ordered In0.2Al0.8As0.6Sb0.4 in Cm, (010) slab, 4.2 Å thick by HSE12 (remark: doubtful: it includes the strain energy of another functional's geometry) → surface formation energy 0.54 J/m2
trirutile-type NiSb2O6, (100) slab, 9.3 Å thick by DFT-PBEsol → surface formation energy 1.28 J/m2
TaNb2 in I4/mmm, (001) slab, 4.9 Å thick by MS-PBEl (remark: doubtful: it includes the strain energy of another functional's geometry) → surface formation energy 2.33 J/m2
ScRuCo2C in P4/mmm by DFT-r2SCAN → atomic volume 11.9 Å³/atom
TaMoNiAl in F-43m, (110) slab, 4.3 Å thick by DFT-r2SCAN → mean nearest-neighbour distance 2.477 Å, distance between the top and bottom atomic planes of the slab 2.429 Å, shortest nearest-neighbor distance 2.458 Å
Ti2RhSi2 in C2/m, (100) slab, 8.6 Å thick by DFT-HSE06 → density of states within about 0.2 eV of the Fermi energy 0.285 states/eV per atom
Sc3NiZn2 in P4/mmm, (101) surface, 12.3 Å film by SG4 (remark: doubtful: it includes the strain energy of another functional's geometry) → surface formation energy 1.65 J/m2
wurtzite InAs in P6_3mc, Li_{In} defect, 1/18 substitution by AM05 (remark: doubtful: it includes the strain energy of another functional's geometry) → energy of substitution 1.06 eV
Hf3TiIn in Cmcm, Ta_{Hf} defect (site 2 of 3), doped with 16.7% tantalum by HSEsol → density of states within about 0.4 eV of the Fermi energy 0.617 states/eV per atom
trigonal BaSi2 by PET-MAD-S 1.6 (machine-learned potential) → atomic volume 25.4 Å³/atom; vs lab value: volume = 25.20 Å³/atom (diffraction)
Cs2PuO2Cl4 in C2/m by HSEsol → net magnetic moment μ 0.22 μ_B/atom
ordered In0.25Al0.75As0.5P0.5 in Pmm2 by DFT-PBEsol → G_Hill 38.71 GPa, VRH-averaged elastic modulus E 98.98 GPa, enthalpy of mixing ΔH_mix from the Pmm2 end members InAl3As4 and InAl3P4 7.566 meV per atom, VRH Poisson's ratio 0.279, theoretical Vickers hardness (Hv, empirical model) 5.845 GPa, speed of sound (longitudinal, polycrystalline) 5.828 km/s
In5GaN4As2 in P1 by DFT-r2SCAN → density of states within about 0.4 eV of the Fermi energy 0.063 states/eV per atom
FeCo2Ni4 in R3m, (11-20) slab, 4.9 Å thick by DFT-PBEsol → net magnetic moment μ 1.32 μ_B/atom
zinc-blende BePo in F-43m, (110) surface, 10.3 Å film by HISS+SOC → E_vac − E_VBM 4.73 eV
ordered CoTeCl0.5Br0.5 in Pmm2, two-dimensional structure, 2-layer slab by rVV10 (remark: doubtful) → workfunction 6.23 eV